Calculated properties

Cs4Ge5Si4 [I4mm] / DFT-r2SCAN / atomic volume: 36.5 Å³/atom
RhI2Br [C2/m] / DFT-HSE06 / calculated energy band gap: 1.78 eV
SrFe2OS2 [Pmmn] / DFT-r2SCAN / formation enthalpy: -1.49 eV per atom
Mg2Co3Zn [P6_3/mmc] / DFT-r2SCAN / net spin moment: 0.71 μ_B/atom
MgSO4 [I-42m] / DFT-HSE06 / atomic volume: 11.8 Å³/atom [experiment: MgSO4 (Pnma): volume = 11.35 Å³/atom (293 K, diffraction)]
LiPd2P [Fm-3m] / DFT-r2SCAN / formation enthalpy: -0.51 eV per atom
Pt2ZrSe6 [P-31m] / r²SCAN+rVV10 / calculated energy band gap: 0.88 eV
KFeF5 [P4/mmm] / r²SCAN+U / volumetric mass density: 2.85 g/cm³
CoNi [Pnma] / DFT-PBE / net spin moment: 1.19 μ_B/atom [experiment: Co0.5Ni0.5 (alloy, Fm-3m): saturation moment per atom = 1.14 μB]
As2Se2S [P1] / HSE06+D3 / formation enthalpy: -0.08 eV per atom
CsAg2FeF6 [F-43m] / r²SCAN+U / net spin moment: 0.00 μ_B/atom
TaNiSi [P-62m] / DFT-r2SCAN / shear modulus G: 124 GPa / elastic modulus (E): 316 GPa
Fe2IrTcO8 [C2] / DFT-r2SCAN / max. atomic moment: 3.60 μB / saturation magnetic polarisation J_s: 0.77 T / Fermi-level spin polarization magnitude: 18 % / ferromagnetic stabilization energy relative to the lowest competing magnetic order: 6 meV per magnetic atom
Rb2Ni3Se4 [Fmmm] / r²SCAN+rVV10 / volumetric mass density: 5.10 g/cm³ / energy above the convex hull of competing phases: -57 meV per atom / E_coh per atom: 3.77 eV per atom
Sr2H3Cl [P-3m1] / DFT-HSE06 / calculated energy band gap: 2.94 eV
AuReO4 [I4_1/a] / DFT-r2SCAN / formation enthalpy: -1.10 eV per atom